DFT-PBE run on LiBr·H2O (space group Pmma, #51) finished: ΔHf = -1.26 eV atom⁻¹ [experimental value: LiH2BrO (Cmcm): formation enthalpy = -662.4 kJ/mol, or -1.373 eV/atom (powder, 298.15 K, National Bureau of Standards evaluation of thermochemical measurements)]
DFT (r2SCAN) run on MnPa2O6 (space group C2/c, #15) finished: ΔHf = -3.46 eV atom⁻¹